{"compound": "cubic AgTi", "space_group": "Pm-3m, No. 221", "method": "HSE06", "heat of formation [eV atom⁻¹]": 0.11, "measured": "AgTi (P4/nmm): formation enthalpy -3.199 kJ/mol (powder, direct synthesis calorimetry)"}
{"compound": "Ca2Cu2BiSb", "space_group": "P-4m2", "method": "optB86b-vdW", "heat of formation [eV atom⁻¹]": -0.58}
{"compound": "trigonal CoIr2Si3Ti3", "space_group": "P3m1, No. 156", "method": "MACE-MPA-0 (machine-learned potential)", "heat of formation [eV atom⁻¹]": -0.43}
{"compound": "orthorhombic AlCLa", "space_group": "Cmcm, No. 63", "method": "PET-MAD-S 1.6 (machine-learned potential)", "heat of formation [eV atom⁻¹]": -0.39}
{"compound": "tetragonal CrZr8", "space_group": "I4/mmm, No. 139", "method": "HSE06", "heat of formation [eV atom⁻¹]": 0.31}
{"compound": "A15 V3Pt", "space_group": "Pm-3n", "method": "r2SCAN", "heat of formation [eV atom⁻¹]": -0.49}
{"compound": "monoclinic CrHf4N4V", "space_group": "Cm, No. 8", "method": "HSE06", "heat of formation [eV atom⁻¹]": -1.28}
{"compound": "NbNi7", "space_group": "Fm-3m", "method": "TM", "heat of formation [eV atom⁻¹]": -0.07}
{"compound": "Ag2MgSnS4", "space_group": "Ama2", "method": "SevenNet-l3i5 (machine-learned potential)", "heat of formation [eV atom⁻¹]": -0.54}
{"compound": "VMo2Mn6Si3", "space_group": "C2/m", "method": "PBEsol", "heat of formation [eV atom⁻¹]": -0.39}
{"compound": "Nb5MoPt4", "space_group": "P4/mmm", "method": "LDA", "remark": "doubtful: it includes the strain energy of another functional's geometry", "heat of formation [eV atom⁻¹]": -0.35}
{"compound": "VRu7", "space_group": "P-6m2", "method": "r2SCAN", "heat of formation [eV atom⁻¹]": -0.08}
{"compound": "trigonal F2O6P2Si", "space_group": "P-3, No. 147", "method": "optPBE-vdW", "remark": "doubtful: it includes the strain energy of another functional's geometry", "heat of formation [eV atom⁻¹]": -2.52}
{"compound": "monoclinic C3Ge2Pb7", "space_group": "Cm, No. 8", "method": "PBEsol", "heat of formation [eV atom⁻¹]": 0.75}
{"compound": "TaCoSi", "space_group": "R-3m", "method": "PBEsol", "heat of formation [eV atom⁻¹]": -0.24}
{"compound": "orthorhombic AsCuTe", "space_group": "Pbcn, No. 60", "method": "PBEsol", "heat of formation [eV atom⁻¹]": 0.01}
{"compound": "Ti2PdNiSi4", "space_group": "Pm", "method": "r2SCAN", "heat of formation [eV atom⁻¹]": -0.44}
{"compound": "cubic Co4FeTi", "space_group": "F-43m, No. 216", "method": "r2SCAN", "remark": "doubtful", "heat of formation [eV atom⁻¹]": -0.16}
{"compound": "monoclinic CrMn2S6", "space_group": "C2/m, No. 12", "method": "rev-vdW-DF2", "heat of formation [eV atom⁻¹]": -0.69}
{"compound": "NbPt2", "space_group": "Fd-3m", "method": "r2SCAN", "heat of formation [eV atom⁻¹]": -0.32}
{"compound": "orthorhombic CoGe2", "space_group": "Cmce, No. 64", "method": "PBEsol", "heat of formation [eV atom⁻¹]": -0.24}
{"compound": "tetragonal MnNi2Sb", "space_group": "P4/mmm, No. 123", "method": "PBEsol", "remark": "doubtful: it relaxed to a cell whose proportions differ from the given one's by over 8%", "heat of formation [eV atom⁻¹]": -0.13}
{"compound": "trigonal HfMo2O8", "space_group": "P-3m1, No. 164", "method": "SCAN", "remark": "doubtful: it includes the strain energy of another functional's geometry", "heat of formation [eV atom⁻¹]": -2.62}
{"compound": "trigonal Cr3Mo4Nb2", "space_group": "P-3m1, No. 164", "method": "PBEsol", "heat of formation [eV atom⁻¹]": 0.05}
{"compound": "triclinic C6H14CuN4O12", "space_group": "P-1, No. 2", "method": "MACE-MPA-0 (machine-learned potential)", "remark": "doubtful: it includes the strain energy of another functional's geometry", "heat of formation [eV atom⁻¹]": -0.96}
{"compound": "CuSiBiS", "space_group": "R3m", "method": "PBEsol", "heat of formation [eV atom⁻¹]": -0.05}
{"compound": "hexagonal NbRh2", "space_group": "P63/mmc, No. 194", "method": "r2SCAN", "heat of formation [eV atom⁻¹]": -0.22}
{"compound": "monoclinic Ga2O3", "method": "SCAN", "remark": "doubtful: it includes the strain energy of another functional's geometry", "heat of formation [eV atom⁻¹]": -2.10, "measured": "formation enthalpy -1089.1 kJ/mol (β, monoclinic)"}
{"compound": "tetragonal Ag2MgSe4Sn", "space_group": "I-42m, No. 121", "method": "AM05", "remark": "doubtful: it includes the strain energy of another functional's geometry", "heat of formation [eV atom⁻¹]": -0.45}
{"compound": "monoclinic ordered HgS0.25Se0.5Te0.25", "space_group": "P2/m, No. 10", "method": "PET-OMAD-S (machine-learned potential)", "heat of formation [eV atom⁻¹]": -0.07}
{"compound": "tetragonal ordered W0.75Mo0.25O3", "space_group": "I4mm, No. 107", "method": "r2SCAN", "heat of formation [eV atom⁻¹]": -2.25}
{"compound": "trigonal Cu7Pt2", "space_group": "P-31m, No. 162", "method": "r2SCAN+rVV10", "heat of formation [eV atom⁻¹]": -0.07}